Computed values

crystal, symmetry, case, measured, theory, remark, static dielectric constant
SrNbNO2, "P4mm, #99", +1.5% shear strain between [100] and [001], -, r2SCAN, -, 23.4
Li7TaO6, R3, "-2.25% biaxial strain in the (11-20) plane, other dimensions held", -, PBEsol, -, 11.6
Ti2N2O, "I4/mmm, #139", -, -, PBEsol, doubtful, 32.3
KRhSe2, "P-3m1, #164", -, -, PBEsol, doubtful, 13.7
Ca3MgO4, Cmmm, -0.8% uniaxial strain along [001], "Ca3MgO4 (alloy, Fm-3m): static permittivity 10 (film, 15 nm, capacitance-voltage)", r2SCAN+D3(BJ), -, 16.1
KIrS2, "P-3m1, #164", -, -, PBEsol, -, 10.7
TlSbF6, C2/m, +0.5% biaxial strain in the (001) plane, -, PBEsol, -, 7.5
calcium hexafluorozirconate (CaZrF6), "Cmme, #67", -, -, PBEsol, -, 12.0
TlScF6, "R-3, #148", "+3.6% uniaxial strain along [0001], other dimensions held", -, PBEsol, -, 8.2
InAl2P2N, "Imm2, #44", -, -, PBEsol, doubtful, 12.6
ordered Ga0.8Al0.2P0.6As0.4, "R3m, #160", +3% biaxial strain in the (10-10) plane, -, r2SCAN, doubtful, 12.4
CsLi2F3, "I4/mmm, #139", -, -, r2SCAN, -, 11.6
CsBrF2, "R-3m, #166", "+1.5% biaxial strain in the (0001) plane, other dimensions held", -, r2SCAN, -, 7.1
NaRa2O6Br, "Fm-3m, #225", -, -, r2SCAN+D3(BJ), -, 11.1
Lu2Sc3In2N7, "R3m, #160", -, -, r2SCAN, -, 44.0
chalcopyrite zinc silicon phosphide, "I-42d, #122", at 2.5 GPa, ZnSiP2 (I-42d) at ambient pressure: static permittivity 11.2, PBEsol, doubtful, 12.3
PbMg3SeTe3, "Pmm2, #25", -, -, r2SCAN, -, 8.7
cesium hydrogen sulfide (CsHS), "P2_1/m, #11", -, -, r2SCAN, doubtful: two programs disagree under PBEsol, 6.6
NaAgGa2S2Te2, C2, -, -, r2SCAN, -, 10.2
Sr2HfSnO6, C2/m, -, -, r2SCAN, -, 21.5
foordite (tin niobate), -, -, -, r2SCAN, -, 105.9
SbAs3N4O4, "P1, #1", -, -, r2SCAN, -, 7.4
K2TeBr4I2, "I4/m, #87", on the lattice of Rb2TeBr4I2, -, r2SCAN, -, 9.7
Na2LiN9, C2/m, -, -, PBEsol, -, 7.8